Computed values

GGA-PBEsol gives Al2PAs (Pmn21) (+0.8% biaxial strain in the (001) plane) a mean atomic volume of 22 A^3/atom.
r²SCAN predicts that B1 hafnium nitride has a mean atomic volume of 11 A^3/atom. In experiments on HfN (Fm-3m), the volume is 11.53 Å³/atom (diffraction).
PET-OMat-S (machine-learned potential) gives rhombohedral Al<sub>5</sub>PAsSb<sub>3</sub> (R3m) a mean atomic volume of 27 A^3/atom.
GFN1-xTB (tight binding) gives trigonal Ga<sub>2</sub>PAs (P3m1) a mean atomic volume of 23 A^3/atom.
DFT-LDA predicts that SnSi3Ge4 (R3m) (-1.5% biaxial strain in the (0001) plane) has a mean atomic volume of 22 A^3/atom.
PET-OMat-S (machine-learned potential) gives tetragonal Mn<sub>3</sub>Zn (I4/mmm) a mean atomic volume of 12 A^3/atom.
GGA-PBEsol predicts that tetragonal TaTiRu<sub>3</sub>Co<sub>3</sub> (P4mm) ((001) plane strained biaxially by -2%) has a mean atomic volume of 12 A^3/atom.
SevenNet-l3i5 (machine-learned potential) predicts that orthorhombic PtNiS<sub>2</sub> (Pmmm) ((001) plane strained biaxially by -1.5%) has a mean atomic volume of 17 A^3/atom.
GGA-PBEsol predicts that rhombohedral Mg<sub>2</sub>TiSiO<sub>6</sub> (R3) (+1.2% strain applied along the [11-20] axis) has a mean atomic volume of 9 A^3/atom.
MACE-MPA-0 (machine-learned potential) predicts that cubic NiRu<sub>3</sub>Si<sub>8</sub> (Pm-3m) has a mean atomic volume of 15 A^3/atom.
MACE-MPA-0 (machine-learned potential) gives Ga2SbAs (P-4m2) (-1.5% biaxial strain in the (100) plane) a mean atomic volume of 26 A^3/atom.
r²SCAN predicts that hexagonal ThCd<sub>2</sub> (P6/mmm) has a mean atomic volume of 26 A^3/atom.
EAM (force field) predicts that Ni2Al (P-3m1) has a mean atomic volume of 13 A^3/atom.
LAK gives B2 CoGa (Pm-3m) (-3% biaxial strain in the (001) plane) a mean atomic volume of 12 A^3/atom. When unstrained CoGa (Pm-3m) is measured, the volume is 11.98 Å³/atom (diffraction).
CHGNet 0.3.0 (machine-learned potential) gives orthorhombic HfTi<sub>2</sub>VO<sub>8</sub> (Pmmm) a mean atomic volume of 11 A^3/atom.
PET-MAD-S 1.6 (machine-learned potential) predicts that monoclinic silver diphosphide (P2<sub>1</sub>/c) ((001) plane strained biaxially by -1%) has a mean atomic volume of 19 A^3/atom. As measured, unstrained AgP2 (P21/c) has a volume of 18.76 Å³/atom (diffraction).